DFT results

crystal; symmetry; system; measured; theory; remark; net magnetization [μB per atom]
rutile-type CuF2; No. 136; -; -; LAK; not the ground state; 0.0
CuMoO4-III; No. 2; biaxially strained by +2% in the (001) plane; -; HSE06; -; 0.2
Fe5Co6Pb; No. 71; in the unit cell of Fe5Co6Ga; -; PBEsol; -; 1.9
Fe5Zn; No. 65; -; -; LDA; -; 1.7
CoFe3Ni4; No. 123; applied [100]–[001] shear of +1.5%; -; AM05; -; 1.5
MnGaSbS; No. 160; -; -; r2SCAN; not the ground state; 1.2
Cu3Fe7Ni2Pd2; No. 99; -; -; PBEsol; -; 1.5
HfMn2AsP; No. 129; -; -; r2SCAN; -; 0.6
PdNi3; No. 12; magnetic ordering: ferromagnetic; Ni0.75Pd0.25 (alloy, Fm-3m): saturation moment per atom = 0.59 μB; PBEsol+SOC; -; 0.6
Fe2Pd9Bi; No. 139; -; -; PBEsol; not the ground state; 0.7
RbSmO2; No. 166; uniaxially strained by +1.5% along [0001]; -; vdW-DF2; -; 1.2
MnNbO3; R-3c; spins alternating (0001) planes; -; BEEF-vdW; -; 0.0
CaWMnP2; No. 119; -; -; PBEsol; -; 0.5
Cu2FeAl; Fm-3m; -; -; r2SCAN; not the ground state; 0.8
Nb2MoReS8; No. 156; -; -; r²SCAN+rVV10; -; 0.2
Ru4FeAl3; No. 123; uniaxially strained by -0.75% along [001]; -; r2SCAN; -; 0.0
Mn4Rh4CuIr3Si4; No. 215; -; -; SCAN+rVV10; -; 1.2
MnPd3Ni12; No. 123; -; -; PBEsol; -; 0.7
Fe2Mo; No. 194; biaxially strained by +0.75% in the (11-20) plane; -; PBEsol; doubtful; 0.4
full-Heusler FeCo2Ge; -; biaxially strained by +2% in the (001) plane; unstrained FeCo2Ge (Fm-3m): saturation moment per atom = 1.498 μB (polycrystal, saturation magnetization); mBEEF; -; 1.5
SrCa2CuSi2O8; P-3m1; -; -; r2SCAN; -; 0.1
Fe13Ge3; No. 221; biaxially strained by +0.75% in the (001) plane; -; HSE06; -; 2.2
LaNiO2; P4/mmm; at 10 GPa; -; HSEsol; -; 0.2
LaMnSbO6; No. 149; -; -; r²SCAN+rVV10; -; 0.3